palladium diantimonide in Pnnm (uniaxial strain ∥ [010]: -2.4%) was studied in WC, where its volume equals 23.7 Å³/atom. Experiment gives unstrained PdSb2 (Pa-3) a volume of 22.51 Å³/atom (diffraction).

AgH4MoNS4 in I-4 was studied in vdW-DF-C09, where its volume equals 15.5 Å³/atom.